Formula, Symmetry, System, Functional, Theoretical band gap [eV], experiment
calcium telluride (CaTe), F-43m, -, RS-DDH, 4.51, CaTe (Fm-3m): optical gap 4.1 eV
C2 N1 V3, Immm, ε_biax = +0.5% in the (001) plane, HISS, 0.00, -
In1 O4 W1, Cmmm, -, LDA, 0.00, -
C3 Lu2 N6, C2/m, cell parameters taken from Y2C3N6, HSE06, 3.64, -
Ca2 Cd1 Rh3, R-3m, cell parameters taken from Ca2Rh3Zn, r2SCAN, 0.00, -
Nb1 Ti5, P-62m, -, HSE06, 0.00, -
zinc-blende GaSb, F-43m, +0.75% shear strain between [110] and [001], HSE06, 0.74, "unstrained GaSb (zinc blende, F-43m): band gap 0.81 eV (0 K, temperature-dependent photoluminescence)"
SrIrGe2, R-3m, -, HISS+SOC, 0.00, -